First-principles data

PBEsol gives the V_Pt^0 defect in cubic PtMg2Li (Fm-3m) (32-atom cell) a DOS within ~0.4 eV of E_F of 0.355 states/eV per atom.
r2SCANh predicts that tetragonal SnZrBa2O6 (P4/mmm) has a calculated VBM–CBM gap of 3.85 eV. Measurements on BaZr0.5Sn0.5O3 (alloy, Pm-3m) find a band gap of 4.2 eV (UV-vis diffuse reflectance at room temperature).
PBE gives bcc indium metal(111) surface (4.3 Å film) (remark: doubtful) a DOS within ~0.2 eV of E_F of 0.287 states/eV per atom.
RPBE+D3 gives a freestanding sheet of monoclinic BiSbTe3 (P2_1/m) (1 layer) an ionization potential (IP) of 5.05 eV.